DFT results

r2SCAN+D3(BJ) run on Hf2ZrSnSe8 in P2/m, As substituting for Se (site 3 of 4), 1 in 16 finished: unit cell dimension a = 6.565 Å, unit-cell parameter b = 3.764 Å, c-axis length = 12.42 Å, mean distance between the dopant and its 3 nearest neighbours = 2.719 Å, atomic volume change ΔΩ/Ω0 = -0.450 %
r²SCAN run on tetragonal Ta3Cu2 in No. 139, W substitutional on Ta (14-fold site), doped with 6.67% tungsten finished: unit cell dimension a = 3.257 Å, c-axis length = 14.58 Å, mean distance between the dopant and its 14 nearest neighbours = 2.952 Å, atomic volume change ΔΩ/Ω0 = -0.657 %
rVV10 run on UIn3 in Pm-3m finished: DOS near EF (about ±0.4 eV) = 1.050 states/eV per atom, maximum atom-resolved spin moment = 2.369 μB [measured: ordered moment 1 μB (for U)]
PET-OMat-S (machine-learned potential) run on monoclinic Mn4Co4Si3Ge in No. 6 finished: ΔH_mix relative to MnCoSi (Pnma) and MnCoGe (Pnma) = 1.876 meV/atom